Computed values

According to PBEsol+DMFT at 600 K with a fixed double counting, paramagnetic, Heusler Co2FeGa (double counting: fixed, kelvin: 600) has a band gap of the paramagnetic state from DMFT of 0.0 eV, a DMFT local moment m_loc on long timescales of 2.60 μB and an instantaneous local moment from dynamical mean-field theory of 2.8 μB. Experiment gives Co2FeGa (Fm-3m) a band gap of 0 eV (metallic, no gap).

According to r2SCAN+DMFT at 600 K with a fixed double counting, paramagnetic, Mn3CoSi4 (space group R3, No. 146) (double counting: fixed, bands: r2scan, kelvin: 600) has a band gap of the paramagnetic state from DMFT of 0.0 eV and a DMFT local moment m_loc on long timescales of 0.45 μB.

According to PBEsol+DMFT at 600 K with a fixed double counting, paramagnetic, V6InGa (space group Pm-3) (double counting: fixed, bands: pbesol, kelvin: 600) has a band gap of the paramagnetic state from DMFT of 0.0 eV, a correlation-induced mass enhancement calculated with DMFT of 1.54, a coefficient of the T-linear electronic heat capacity per formula unit in DMFT of 79.7 mJ/(mol K²), a maximum persistent local magnetic moment along one axis in the paramagnetic state (DMFT) of 0.60 μB and a highest DMFT-calculated instantaneous local moment along the quantization axis of 2.01 μB.

According to PBEsol+DMFT at 600 K with a fixed double counting, paramagnetic, HgTi2Te4 (space group Fd-3m) (double counting: fixed, bands: pbesol, kelvin: 600) has a band gap of the paramagnetic state from DMFT of 0.0 eV, a correlation-induced mass enhancement calculated with DMFT of 1.84, a coefficient of the T-linear electronic heat capacity per formula unit in DMFT of 43.3 mJ/(mol K²), a maximum persistent local magnetic moment along one axis in the paramagnetic state (DMFT) of 0.76 μB and a highest DMFT-calculated instantaneous local moment along the quantization axis of 1.65 μB.

According to PBEsol+DMFT at 600 K with a fixed double counting, paramagnetic, Ti3Zn2N (space group P4132, No. 213) (double counting: fixed, bands: pbesol, kelvin: 600) has a band gap of the paramagnetic state from DMFT of 0.0 eV, a correlation-induced mass enhancement calculated with DMFT of 1.30, a coefficient of the T-linear electronic heat capacity per formula unit in DMFT of 20.0 mJ/(mol K²), a maximum persistent local magnetic moment along one axis in the paramagnetic state (DMFT) of 0.30 μB and a highest DMFT-calculated instantaneous local moment along the quantization axis of 1.64 μB.

According to r2SCAN+DMFT at 600 K with a fixed double counting, paramagnetic, Ti15MnC8 (space group R3m, No. 160) (double counting: fixed, bands: r2scan, kelvin: 600) has a band gap of the paramagnetic state from DMFT of 0.0 eV, a correlation-induced mass enhancement calculated with DMFT of 1.23, a maximum persistent local magnetic moment along one axis in the paramagnetic state (DMFT) of 0.70 μB and a highest DMFT-calculated instantaneous local moment along the quantization axis of 2.09 μB.

At the PBEsol+DMFT at 600 K with a fixed double counting, paramagnetic level, Ti3GaO (space group Cmcm, No. 63) shows a band gap of the paramagnetic state from DMFT of 0.0 eV, a correlation-induced mass enhancement calculated with DMFT of 1.24, a coefficient of the T-linear electronic heat capacity per formula unit in DMFT of 10.8 mJ/(mol K²), an instantaneous local moment from dynamical mean-field theory of 1.61 μB and a DMFT local moment m_loc on long timescales of 0.17 μB. As measured, Ti3GaO (Cmcm) has a band gap of 0 eV (metallic, no gap).

At the r2SCAN+DMFT at 600 K, paramagnetic level, Ta3Mn2GaN (space group Fd-3m) (double counting: following, bands: r2scan, kelvin: 600) shows a band gap of the paramagnetic state from DMFT of 0.0 eV, a correlation-induced mass enhancement calculated with DMFT of 1.48, a coefficient of the T-linear electronic heat capacity per formula unit in DMFT of 21.2 mJ/(mol K²), a maximum persistent local magnetic moment along one axis in the paramagnetic state (DMFT) of 0.62 μB and a highest DMFT-calculated instantaneous local moment along the quantization axis of 2.12 μB.

At the PBEsol+DMFT at 600 K with a fixed double counting, paramagnetic level, Ti3Si (space group I-42m, No. 121) (double counting: fixed, bands: pbesol, kelvin: 600) shows a band gap of the paramagnetic state from DMFT of 0.0 eV, a correlation-induced mass enhancement calculated with DMFT of 1.23, a coefficient of the T-linear electronic heat capacity per formula unit in DMFT of 15.6 mJ/(mol K²), a maximum persistent local magnetic moment along one axis in the paramagnetic state (DMFT) of 0.24 μB and a highest DMFT-calculated instantaneous local moment along the quantization axis of 1.67 μB.

According to r2SCAN+DMFT at 600 K with a fixed double counting, paramagnetic, TaMn (space group R-3m) has a band gap of the paramagnetic state from DMFT of 0.0 eV, a highest DMFT-calculated instantaneous local moment along the quantization axis of 2.14 μB and a maximum persistent local magnetic moment along one axis in the paramagnetic state (DMFT) of 0.76 μB.

According to r2SCAN+DMFT at 600 K with a fixed double counting, paramagnetic, NbCo2 (space group Immm, No. 71) (double counting: fixed, bands: r2scan, kelvin: 600) has a band gap of the paramagnetic state from DMFT of 0.0 eV, a maximum persistent local magnetic moment along one axis in the paramagnetic state (DMFT) of 0.35 μB and a highest DMFT-calculated instantaneous local moment along the quantization axis of 1.71 μB. Experimentally, NbCo2 (MgCu2 type, Fd-3m) has a band gap of 0 eV (a metal, no gap).

According to r2SCAN+DMFT at 600 K with a fixed double counting, paramagnetic, YFe2B2 (space group I4/mmm, No. 139) (double counting: fixed, bands: r2scan, kelvin: 600) has a band gap of the paramagnetic state from DMFT of 0.0 eV, a maximum persistent local magnetic moment along one axis in the paramagnetic state (DMFT) of 0.60 μB and a highest DMFT-calculated instantaneous local moment along the quantization axis of 1.83 μB.